Computed values

| Crystal | Space group | System | Theory | Remark | Result | observed |
|---|---|---|---|---|---|---|
| Mn-Ni compound Mn2Ni3 | R-3m | - | DFT-PBEsol | doubtful: the run may have ended in a false, metastable or unconverged electronic or spin state | magnetization M 0.00 μ_B/atom | - |
| AlB2-type ScB2 | - | - | DFT (LDA) | - | volume 9.5 A^3/atom | volume = 10.08 Å³/atom (diffraction) |
| γ-Sn2Bi2O7 | - | +1% [110] uniaxial strain | DFT-PBEsol | - | median energy of optical excitations 5.894 eV; E_strained − E_unstrained 0.706 meV per atom; σ_uniaxial (tensile > 0) 1.894 GPa | - |
| ruthenium niobium carbide (Ru2Nb2C3) | C2/m | - | DFT (LDA) | - | N(E) within ~0.2 eV of EF 0.378 states/eV per atom | - |
| barium palladium oxide (BaPdO3) | P63/mmc | - | TPSS | - | conduction-band effective mass 1.06 m_e | - |
| CrRuIr2 | P4/mmm | on the lattice of NbRuIr2 | SCAN | doubtful | magnetization M 0.23 μ_B/atom | - |
| Sr4AuZn3 | Pmm2 | -2% biaxial strain in the (001) plane | DFT-r2SCAN | - | N(E) within ~0.2 eV of EF 0.724 states/eV per atom; mean in-plane stress σ∥ (positive = tensile) -0.829 GPa | - |
| AgAl4 | R-3m | -2.4% uniaxial strain along [1-100] | PET-OMat-S (machine-learned potential) | - | volume 16.5 A^3/atom | - |